tetragonal LiO in P4₂/mnm by RS-DDH => calculated band gap 7.74 eV [measured: LiO (P63/mmc): optical gap = 3.0 eV (powder, 295 K, UV/Vis diffuse reflectance)]
monoclinic CdV₂O₆ in C2/m, on the lattice of ZnV2O6 by HSE06 => calculated band gap 3.95 eV
orthorhombic AgInSTe in I2₁2₁2₁ by r2SCAN+D3(BJ) => calculated band gap 0.68 eV
tetragonal Li₂NaNbSe₄ in I4̄2m by GGA-PBEsol (remark: doubtful: the cells may differ in a second way, such as a distortion that only some of them made, so their differences needn't come from the stated change) => calculated band gap 1.09 eV
SiSSe in Cmmm, at 4 GPa by rev-vdW-DF2 => calculated band gap 1.65 eV
monoclinic SrSc₂O₄ in C2/m by HSE06+D3(BJ) => calculated band gap 4.81 eV
monoclinic Y₃GeTe₂ in C2/m by LDA => calculated band gap 0.00 eV
orthorhombic MgCdZn₂O₄ in Cmmm, +0.75% shear strain between [010] and [001] by HSE06 => calculated band gap 2.52 eV
AuBO2 in C2/c by r2SCAN+rVV10 => calculated band gap 1.98 eV
hexagonal InGaO₃, +1.6% biaxial strain in the (11-20) plane by CAM-B3LYP => calculated band gap 6.17 eV [measured: unstrained InGaO3 (β-Ga2O3 type, C2/m): band gap = 3.3 eV (approximate)]
marcasite FeS₂ in Pnnm, at 4 GPa by mBEEF => calculated band gap 1.84 eV
trigonal Hf₂ZrTaN₄ in P3m1 by LDA => calculated band gap 0.00 eV
monoclinic Ba₂La₂O₂S₃ in C2/m by r²SCAN => calculated band gap 2.65 eV
orthorhombic HgMg₃Te₂Se₂ in Amm2 by DD-RSH-CAM => calculated band gap 2.10 eV
thortveitite (Sc2Si2O7) in C2/m, -1.2% biaxial strain in the (001) plane by MS1 => calculated band gap 5.02 eV
rhombohedral Hf₃TaN₃ in R3m by r2SCAN+D3(BJ)-ATM => calculated band gap 0.00 eV
trigonal Cd₅SnS₄Se₂ in P3̄m1, on the lattice of Pb5SnS4Se2 by HISS => calculated band gap 0.86 eV
monoclinic Ba₃Ca₂SnS₆ in C2, on the lattice of Ba3Pb2SnS6 by HSE06 => calculated band gap 2.78 eV
HfTiO4 in I-4m2 by HSE06 => calculated band gap 3.77 eV [measured: HfTiO4 (orthorhombic, Pbcn): optical gap = 3.42 eV (film, annealed, indirect allowed transition, XPS Hf:Ti 0.38:0.62, optical absorption)]
orthorhombic Cd₂ZrO₄ in Pbam by HSE06 => calculated band gap 3.02 eV
CdRuF6 in R-3 by GGA-PBEsol => calculated band gap 0.00 eV
MgAl₂O₄ spinel in Fd3̄m, +0.8% uniaxial strain along [110] by GGA-PBEsol => calculated band gap 5.15 eV
CsRbTeF6 in P3, +0.5% biaxial strain in the (0001) plane by HSE06 => calculated band gap 6.26 eV
Zn4S3Se in P-4m2, at 8 GPa by DD-r2SCANH+SOC => calculated band gap 3.86 eV